First-principles data

## cubic antiperovskite Ca₃GeO
DFT-r2SCAN results
atomic volume: 20.8 Å3/atom
lab value: volume = 21.14 Å³/atom (diffraction)

## CsLiSe (#129)
DFT-r2SCAN results
atomic volume: 29.1 Å3/atom

## Y2Ga2AlSb5 (R3m)
DFT-r2SCAN results
atomic volume: 33.8 Å3/atom

## MgGeN₂ (#122), -3.6% biaxial strain in the (110) plane
WC results
atomic volume: 11.5 Å3/atom

## chalcopyrite AgInSe2 (I-42d)
PET-OMAD-S (machine-learned potential) results
atomic volume: 27.3 Å3/atom
lab value: volume = 27.00 Å³/atom (diffraction)

## TiSi₃C₄ (#38)
PET-OMAD-S (machine-learned potential) results
atomic volume: 11.0 Å3/atom

## LiSnF₃ (#160)
DFT-r2SCAN results
remark: doubtful: two programs disagree under PBEsol
atomic volume: 13.1 Å3/atom

## 1T-PtS₂, -1.5% biaxial strain in the (10-10) plane
HSE06+D3 results
atomic volume: 18.2 Å3/atom
lab value: unstrained PtS2 (P-3m1): volume = 18.26 Å³/atom (diffraction)

## LiInTe₂ (#164)
DFT (LDA) results
atomic volume: 25.5 Å3/atom

## CrAl₃ (#139)
HISS results
atomic volume: 15.4 Å3/atom

## Mn2CoAl (F-43m)
r2SCAN+rVV10 results
atomic volume: 12.8 Å3/atom

## Ag₂CdSiS₄ (#121)
DFT-HSE06 results
atomic volume: 22.5 Å3/atom

## TiO₂ (anatase)
r2SCAN+D3(BJ) results
atomic volume: 11.4 Å3/atom
lab value: volume = 11.36 Å³/atom (diffraction)

## HfVSn (#139)
DFT-r2SCAN results
atomic volume: 19.2 Å3/atom

## Zn₆SeTe₅ (#156)
r2SCAN0 results
atomic volume: 27.5 Å3/atom

## GaAlB3N5 (R3m)
r2SCAN+D4 results
atomic volume: 7.8 Å3/atom

## LiClF2 (C2/m)
DFT-PBEsol results
atomic volume: 13.0 Å3/atom

## ZrV₂S₂Se₄ (#12)
r2SCAN+rVV10 results
atomic volume: 21.2 Å3/atom

## SbSeCl (#12), +1% biaxial strain in the (100) plane
r2SCAN+rVV10 results
atomic volume: 27.7 Å3/atom

## ZnInGaTe₂S₂ (#1)
MACE-MPA-0 (machine-learned potential) results
atomic volume: 28.4 Å3/atom

## laitakarite (Bi₄Se₃)
DFT (LDA) results
atomic volume: 29.0 Å3/atom
lab value: volume = 30.08 Å³/atom (diffraction)

## Au₂ZnSiS₄ (#121)
DFT-r2SCAN results
atomic volume: 20.4 Å3/atom

## 8H-SiC, at 5 GPa
PET-OMat-S (machine-learned potential) results
atomic volume: 10.3 Å3/atom
lab value: SiC (8-layer polytype, P63mc) at ambient pressure: volume = 10.34 Å³/atom (diffraction)

## V2MoFe (Fm-3m)
DFT-HSE06 results
atomic volume: 12.7 Å3/atom

## CsKNa₂Te₂ (#99), +1.2% biaxial strain in the (110) plane
PET-OMat-S (machine-learned potential) results
atomic volume: 39.6 Å3/atom

## Ca₄CoCuAg₂N₂ (#139)
SevenNet-l3i5 (machine-learned potential) results
atomic volume: 19.2 Å3/atom

## ordered Mg₀.₅Zn₀.₅O (#122)
DFT-PBEsol results
atomic volume: 11.8 Å3/atom

## PtAg₃ (#12)
HISS results
atomic volume: 16.8 Å3/atom

## half-Heusler TaIrGe, -1% biaxial strain in the (110) plane
DFT-PBEsol results
atomic volume: 17.5 Å3/atom

## B20 PtAl, -1.6% biaxial strain in the (111) plane
DFT-PBEsol results
atomic volume: 14.2 Å3/atom

## rhombohedral LaAlO₃
DFT-r2SCAN results
atomic volume: 10.9 Å3/atom
lab value: volume = 11.05 Å³/atom (diffraction)

## TiHf₃S₅Se₃ (#156)
r2SCAN+rVV10 results
atomic volume: 23.0 Å3/atom